First-principles data

tetragonal W2IrCo (P4/mmm, #123), Cu replacing Co (Cu_Co), 1 in 8 by DFT-r2SCAN → density of states within about 0.4 eV of the Fermi level 0.517 states/eV per atom
orthorhombic K3Ag2F7 (Ccce, #68) by DFT-PBEsol → energy of formation -1.98 eV per atom
tetragonal HfNbTi3C5 (I4mm, #107), Zr replacing Hf (Zr_Hf), 1 in 5 by DFT-r2SCAN → lattice constant a 3.143 Å, lattice constant c 22.09 Å, mean distance from the doped site to its 6 nearest neighbours 2.262 Å, change in volume per atom 0.231 %
NaAgIn2Te4 (I-42m) by HISS → theoretical widest gap near the Fermi level 1.424 eV, theoretical gap between filled and empty levels 1.424 eV
trigonal MgLa3Al2 (P-3m1, #164), neutral missing La atom (V_La) (next to 4 Al and 4 Mg), 48-atom cell by HISS → density of states within about 0.4 eV of the Fermi level 0.552 states/eV per atom
tetragonal Rh4Pt5Zn (P4/mmm, #123), (1 0 1) facet, 5.4 Å film by WC (remark: doubtful: it includes the strain energy of another functional's geometry) → surface energy 2.42 J/m²
hexagonal Pt5Al (P-62m, #189), (10-10) facet, 16.6 Å film by DFT-r2SCAN → work function 5.27 eV
trigonal Ga4NP2As (P3m1, #156), neutral missing As atom (V_As), 32-atom cell by DFT-PBEsol → density of states within about 0.4 eV of the Fermi level 0.104 states/eV per atom
hexagonal SrAg3Al2 (P6/mmm, #191) by DFT-PBEsol → elastic constant C33 135.5 GPa, elastic constant C44 40.84 GPa, Poisson's ratio (Hill average) 0.324
tetragonal CaSc4Ni5 (P4/mmm, #123), (1 1 0) facet, 9.0 Å film by DFT (LDA) → work function 3.43 eV
ScTl5S4 (C2/m), sheet, 1 layer by r²SCAN+rVV10 → theoretical smallest direct gap 1.709 eV
HfCrPt6 (P4/mmm), neutral Cr vacancy, 32-atom cell, from the pure elements by DFT-HSE06 (remark: doubtful: it includes the strain energy of another functional's geometry) → defect formation energy 2.31 eV
rhombohedral MnPtF6 (R-3, #148), (10-10) facet, 7.6 Å film by DFT-PBEsol (remark: not the ground state) → net moment 0.53 μB per atom
monoclinic ZrSnSe4 (P21/m, #11), 2D form, 2 layers by r²SCAN+D3(BJ) → mean electron mass 0.66 electron masses
hexagonal Nb4ZnC2P (P-6m2, #187), Ga replacing Zn (Ga_Zn), 1 in 4 by r²SCAN+D3(BJ)-ATM → density of states within about 0.4 eV of the Fermi level 0.335 states/eV per atom
LaTe2S (Cmcm), sheet, 2 layers by MS0 → theoretical band gap 0.00 eV
NaIO3 (Pnma), (100) surface, 12.8 Å film by DFT-r2SCAN → ionization potential 7.29 eV
orthorhombic Cu2CdSiS4 (Pmn21, #31) by HSE03 → theoretical widest gap near the Fermi level 2.128 eV, theoretical gap between filled and empty levels 2.128 eV [experimental value: band gap 2.45 eV (wurtz-stannite, 300 K, indirect)]
Sc3PdSn2 (P4/mmm) by rev-vdW-DF2 → density of states within about 0.4 eV of the Fermi level 0.832 states/eV per atom
RbCaH2F (P4/mmm), Sb substituting for Ca, 1 in 6 by HSE12 (remark: doubtful) → theoretical widest gap near the Fermi level 1.619 eV
TiNbGaC (P-6m2), Si substituting for C, 25% Si by DFT-r2SCAN → density of states within about 0.4 eV of the Fermi level 0.435 states/eV per atom
α-quartz SiO2 (P3221, #154) by DFT-r2SCAN → volume 12.7 Å³ per atom [experimental value: volume 13.03 Å³/atom (diffraction)]
CrB-type NbB (Cmcm, #63), (1 0 0) facet, 4.9 Å film by DFT-PBEsol → work function 3.95 eV [experimental value: NbB (Cmcm): work function 3.61 eV (298 K)]
rhombohedral Mg5Bi (R32, #155) by TM → density of states within about 0.2 eV of the Fermi level 0.480 states/eV per atom